{"compound": "Fe4Pt4Ni", "space_group": "#139", "method": "MACE-MPA-0 (machine-learned potential)", "volume [Å³/atom]": 13.8}
{"compound": "Ba4Pd4Li3AgZn4", "space_group": "#160", "method": "r²SCAN", "volume [Å³/atom]": 24.6}
{"compound": "Fe3GeTe2", "space_group": "P63/mmc", "method": "r2SCAN+rVV10", "volume [Å³/atom]": 19.5}
{"compound": "RuPd3SiGe3", "space_group": "#6", "method": "PET-MAD-S 1.6 (machine-learned potential)", "volume [Å³/atom]": 15.4}
{"compound": "HfZrO2", "space_group": "P321", "method": "r²SCAN", "volume [Å³/atom]": 12.7}
{"compound": "Pb3TeO4I2", "space_group": "#38", "method": "r²SCAN", "volume [Å³/atom]": 22.8}
{"compound": "RbKNaSb", "space_group": "#216", "method": "PET-OMat-S (machine-learned potential)", "volume [Å³/atom]": 35.8}
{"compound": "BaSrRhH5", "space_group": "Imm2", "method": "GGA-PBEsol", "volume [Å³/atom]": 14.6}
{"compound": "BaSn2Te3", "space_group": "C2/m", "method": "GGA-PBEsol", "volume [Å³/atom]": 34.7}
{"compound": "Ca4BiTe2Br", "space_group": "#139", "method": "HSE06", "volume [Å³/atom]": 32.4}
{"compound": "BaBi2O6", "space_group": "#70", "method": "GGA-PBEsol", "volume [Å³/atom]": 17.2}
{"compound": "Fe5Pt4Pd", "space_group": "#123", "method": "PET-OMat-S (machine-learned potential)", "volume [Å³/atom]": 13.0}
{"compound": "BaCdCr2O8", "space_group": "I-4m2", "method": "GGA-PBEsol", "volume [Å³/atom]": 15.2}
{"compound": "ordered In0.8Ga0.2As", "space_group": "#82", "method": "PET-MAD-S 1.6 (machine-learned potential)", "volume [Å³/atom]": 27.2}
{"compound": "FeSi-type RuGe", "method": "GGA-PBEsol", "volume [Å³/atom]": 14.1}
{"compound": "YbFe4Ge2", "space_group": "#136", "lab value": "volume 14.47 Å³/atom (diffraction)", "method": "GGA-PBEsol", "volume [Å³/atom]": 13.5}
{"compound": "CaRu2O6", "space_group": "#162", "method": "MACE-MPA-0 (machine-learned potential)", "volume [Å³/atom]": 13.3}
{"compound": "SrPb2Te3", "space_group": "#164", "method": "MACE-MPA-0 (machine-learned potential)", "volume [Å³/atom]": 36.5}
{"compound": "Ti5Ru4Rh", "space_group": "#123", "method": "GGA-PBEsol", "volume [Å³/atom]": 14.2}
{"compound": "Mg2GeSe4", "space_group": "#121", "method": "r²SCAN", "volume [Å³/atom]": 27.6}
{"compound": "Al3Ga3PAs5", "space_group": "#146", "method": "HSE06", "volume [Å³/atom]": 22.4}
{"compound": "FrPbBi", "space_group": "#44", "method": "optPBE-vdW", "volume [Å³/atom]": 45.8}
{"compound": "Fe5Ga", "space_group": "#12", "method": "MACE-MPA-0 (machine-learned potential)", "volume [Å³/atom]": 12.2}
{"compound": "Cu3NiAl4", "space_group": "#123", "method": "MACE-MPA-0 (machine-learned potential)", "volume [Å³/atom]": 12.8}